Computed values

We ran DFT-HSE06 on Zr2TiPdSi4 (Pm) and found that its calculated band gap is 0.00 eV. We ran PBEsol on HSE06 bands + spin-orbit coupling on ordered Sc0.25Ga0.25Al0.5N (Pm) (at 8 GPa) and found that its electron mobility at 300 K (mean over directions) is 440.8 cm²/(V s). When CaZrCo2 (P4/mmm) is calculated with PBEsol+DMFT, the largest lasting moment of a d shell in the paramagnet is 0.358 μB, the largest instantaneous moment of a d shell is 1.430 μB and the mass enhancement of the quasiparticles is 1.753. We ran DFT-r2SCAN on Zn2GeO4 (I-42m) (remark: without LO-TO splitting) and found that its highest zone-center phonon frequency is 757 cm-1. In the lab, Zn2GeO4 (R-3) shows a highest zone-centre phonon of 802 cm⁻¹ (micro-Raman). We ran DFT (LDA) on BeSe2 (C2/m) and found that its density of states within about 0.2 eV of the Fermi level is 0.225 states/eV per atom and its mean Fermi velocity is 4.388 10⁵ m/s. When MgScAu2 (Fm-3m) is calculated with DFT-HSE06, the calculated band gap is 0.00 eV. When ordered LiHgP0.5Sb0.5 (R3m) (-1% uniaxial strain along [1-100]) is calculated with DFT-r2SCAN (remark: without LO-TO splitting), the highest zone-center phonon frequency is 294 cm-1. We ran RS-DDH on Zn2Hf2S5O (P1) and found that its calculated band gap is 2.53 eV. When ordered Hf0.5Zr0.5RuSb (P-4m2) is calculated with WC, the density of states within about 0.2 eV of the Fermi level is 1.326 states/eV per atom. When TiTa2AlC2 (P63/mmc) (on the lattice of TiMo2AlC2) is calculated with DFT-r2SCAN, the resistivity from phonons at 300 K (in the basal plane) is 13.66 μΩ cm, the resistivity from phonons at 300 K (along c) is 50.81 μΩ cm, the electron-phonon coupling constant λ is 0.264 and the electrons' mean free path at 300 K is 10.92 nm. We ran DFT-PBEsol on Y2AlAg (Fm-3m) and found that its formation energy is -0.37 eV/atom. We ran PET-MAD-S 1.6 (machine-learned potential) on ordered In0.2Ga0.2Al0.6P (R3m) and found that its bulk modulus is 76 GPa. When Li2BaTiO4 (I-42m) (-0.75% uniaxial strain along [001]) is calculated with DFT-r2SCAN, the static dielectric constant is 11.1. When rocksalt CaO is calculated with SCAN+rVV10, the volume is 13.8 Å³/atom. In experiments on it, the volume is 13.94 Å³/atom (298 K, diffraction). When Cs2Na3AgF6 (C2) is calculated with SevenNet-l3i5 (machine-learned potential), the bulk modulus is 31 GPa. We ran DFT-r2SCAN on Cu2GeS3 (Imm2) and found that its bulk modulus is 82 GPa.